Crystal	Symmetry	Functional	Remark	Formation energy [eV/atom]	measured
BaFe<sub>9</sub>As<sub>2</sub>P<sub>3</sub>	P6<sub>3</sub>/mmc	PBE	-	-0.42	-
LaRh2Ge2	I4/mmm	LDA	-	-0.93	-
Ag2CaNI	P4/mmm	PBE	-	-0.21	-
kalsilite (KAlSiO<sub>4</sub>)	P6<sub>3</sub>	PBE	-	-2.80	formation enthalpy = -2111.8 kJ/mol, or -3.1268 eV/atom (kalsilite, 298 K)
HfSiC<sub>2</sub>	P6<sub>3</sub>mc	PBEsol	-	-0.04	-
HoFeIr<sub>2</sub>C<sub>2</sub>	P-62m	PBE	-	0.18	-
Bi<sub>2</sub>Sb<sub>4</sub>SeTe<sub>8</sub>	Cm	r2SCAN+D3(BJ)	-	-0.19	-
Sc3GaN4	R-3m	PBE	doubtful: it includes the strain energy of another functional's geometry	-1.65	-
Si<sub>3</sub>GeSn<sub>2</sub>	P3m1	PBE	-	0.12	-
HfNbCN	P3m1	PBEsol	-	-1.21	-
BiGaS<sub>3</sub>	P2<sub>1</sub>/m	PET-OMat-S (machine-learned potential)	-	-0.48	-
In<sub>4</sub>YSc<sub>3</sub>N<sub>8</sub>	P3m1	MACE-MPA-0 (machine-learned potential)	-	-0.80	-
ordered Si<sub>1.5</sub>Ge<sub>0.5</sub>Pd	F222	r2SCAN	-	0.10	-
InLiO	P4/mmm	WC	-	-1.14	-
NaIn	Pm-3m	PBE	-	-0.07	-
VNi<sub>3</sub>Si<sub>4</sub>	Pm	PBE	doubtful: it includes the strain energy of another functional's geometry	-0.39	-
Mg<sub>2</sub>SnSiO<sub>6</sub>	R3	PBE	-	-2.34	-
Nb<sub>4</sub>VC<sub>2</sub>N<sub>3</sub>	P-6m2	LDA	doubtful: it includes the strain energy of another functional's geometry	-1.03	-
PbSnSeTe	P4/mmm	PET-MAD-S 1.6 (machine-learned potential)	-	-0.43	-
Sr2CaWO6	Pmmn	PW91	doubtful: it includes the strain energy of another functional's geometry	-2.80	-
Ti2SnGeO8	Cmm2	WC	-	-2.45	-
KNbO3	Pm-3m	PBE	-	-2.55	KNbO3 (orthorhombic perovskite, Amm2): formation enthalpy = -1336 kJ/mol, or -2.769 eV/atom (powder, 298 K, oxide melt solution calorimetry with thermochemical cycle)
Zr<sub>2</sub>TiVSi<sub>4</sub>	Pmm2	PBEsol	-	-0.58	-
ordered TaSe<sub>0.5</sub>S<sub>0.5</sub>	P-6m2	PBE	-	-0.52	-